DFT (PBEsol) predicts that Ca1 O6 Sr2 Te1 in C2/m has a volume of 14 Å³ per atom. In experiments on Ca1 O6 Sr2 Te1 (P21/c), the volume is 13.91 Å³/atom (diffraction).
PBE+D3(BJ) predicts that Nb1 Se8 W3 in Imm2 (under 6 GPa) (remark: doubtful) has a density of states within about 0.4 eV of the Fermi level of 0.259 states/eV per atom.
rev-vdW-DF2 gives Bi2 Ge1 S7 Sb2 in P3m1 a formation energy of -0.4 eV per atom.
DFT (PBEsol) predicts that Hf1 O6 Pb1 Sr2 in P4/mmm (remark: doubtful) has a hole mass (harmonic mean over directions) of 0.589 m_e.